Calculated properties

Mo2CSi (space group Pmm2) by MACE-MPA-0 (machine-learned potential) (remark: doubtful: it relaxed to a cell whose proportions differ from the given one's by over 8%) → average volume per atom 13.2 Å^3/atom
scheelite-type ZrSiO4 by rigid-ion Morse (force field) → average volume per atom 9.9 Å^3/atom; vs observed: volume 9.81 Å³/atom (diffraction)